DFT results

compound	space group	theory	shear modulus (VRH average) [GPa]	Hill Young's modulus EH [GPa]	E − E(C2/m) [meV/atom]	isotropic Poisson ratio (VRH)	empirically predicted hardness HV [GPa]	vL (polycrystal) [km/s]	experiment
Si	Ia-3	GFN1-xTB (tight binding)	42.02	105.3	77.65	0.253	6.345	7.408	Si (Fd-3m): shear modulus = 65.97 GPa (298 K, quasi-isotropic), Young's modulus = 160 GPa (roughly), microindentation hardness = 1100 kgf/mm², or 10.79 GPa (293 K, as cast), longitudinal speed of sound = 8430 m/s; Si (cubic, Fd-3m): Poisson's ratio = 0.28